formula, symmetry, system, theory, remark, heat of formation [eV atom⁻¹], measured
orthorhombic GeSi3O8, "Fmm2, no. 42", -, PBE, doubtful: it includes the strain energy of another functional's geometry, -2.49, -
monoclinic NbZr2TiSi4, "Pm, no. 6", -, PBE, -, -0.81, -
hexagonal CuSe, "P63mc, no. 186", -, PET-OMat-S (machine-learned potential), doubtful: it includes the strain energy of another functional's geometry, -0.11, "CuSe (α, P63/mmc): formation enthalpy = -39.5 kJ/mol (298.15 K, direct synthesis calorimetry)"
NbGeO4, Cmmm, -, PBE, -, -2.06, -
V2MoRu3Si3, Amm2, -, PET-OMAD-S (machine-learned potential), -, -0.49, -
orthorhombic W3TaSe6Te2, "Pmm2, no. 25", -, PBE+D3(BJ), -, -0.47, -
rhombohedral Sb2STe2, "R3m, no. 160", -, revPBE+D3(BJ), -, -0.19, -
monoclinic AuCu3Sn4, "P2/m, no. 10", -, SevenNet-0 (machine-learned potential), -, -0.07, -
monoclinic CuAlMo2S8, "P2, no. 3", -, PBE, -, -0.38, -
trigonal MgHgO2, "P3m1, no. 156", -, SevenNet-l3i5 (machine-learned potential), -, -1.33, -
orthorhombic In2SnO5, "Pnma, no. 62", -, SevenNet-l3i5 (machine-learned potential), -, -1.45, -
tetragonal SnZnO2, "P4mm, no. 99", -, r2SCAN+D3(BJ), -, -1.30, -
trigonal WMoSe3Te, "P3m1, no. 156", -, PET-MAD-S 1.6 (machine-learned potential), doubtful: it includes the strain energy of another functional's geometry, -0.50, -
tetragonal Fe2Co6NiSi3, "I4/mmm, no. 139", -, r²SCAN, doubtful: it includes the strain energy of another functional's geometry, -0.38, -
orthorhombic Ti2NbCN2, "Imm2, no. 44", -, WC, doubtful: it includes the strain energy of another functional's geometry, -1.42, -
tetragonal La2Pt3Pd3, "P-4m2, no. 115", -, AM05, doubtful: it includes the strain energy of another functional's geometry, -0.77, -
rhombohedral AgNbS3, "R3c, no. 161", -, PBEsol, -, -0.55, -
LaNbSe6, -, sheet, PBEsol, -, -0.85, -
trigonal Mg2CdZnSe4, "P3m1, no. 156", -, BLYP+D3(BJ), -, -1.00, -
NaTiNCl, R3m, -, PBEsol, -, -1.27, -
orthorhombic La3Co4In2Sn2, "Immm, no. 71", -, PBE, -, -0.22, -
rhombohedral KNbO3, "R-3, no. 148", -, r2SCAN+D3(BJ)-ATM, -, -2.77, "KNbO3 (orthorhombic perovskite, Amm2): formation enthalpy = -1336 kJ/mol (powder, 298 K, oxide melt solution calorimetry with thermochemical cycle)"
tetragonal Sr2TiNbO6, "P4/mmm, no. 123", -, LDA, doubtful: it includes the strain energy of another functional's geometry, -3.42, -
tetragonal TlGa2P3, "I-4m2, no. 119", -, LDA, -, -0.19, -
orthorhombic InAl, "Cmmm, no. 65", -, optB86b-vdW, -, 0.20, -
monoclinic Nb3AsP2, "Cm, no. 8", "Cm-ordered, unlike-pair fraction 42%", revTPSS, doubtful: it includes the strain energy of another functional's geometry, -0.94, -
rhombohedral TlAsF6, "R-3, no. 148", -, r²SCAN, -, -2.34, -
monoclinic FeNi3B4, "Pm, no. 6", -, PET-OMat-S (machine-learned potential), -, -0.27, -
tetragonal V3Ni3Sb4, "I-4, no. 82", -, PBE, -, 0.04, -
trigonal ZnGeN2, "P3m1, no. 156", -, PET-OMat-S (machine-learned potential), -, -0.06, -
Pb3Nb2SnO9, Cm, -, SCAN, doubtful: it includes the strain energy of another functional's geometry, -2.04, -
rhombohedral SnSi3CGe3, "R3m, no. 160", -, r²SCAN, -, 0.29, -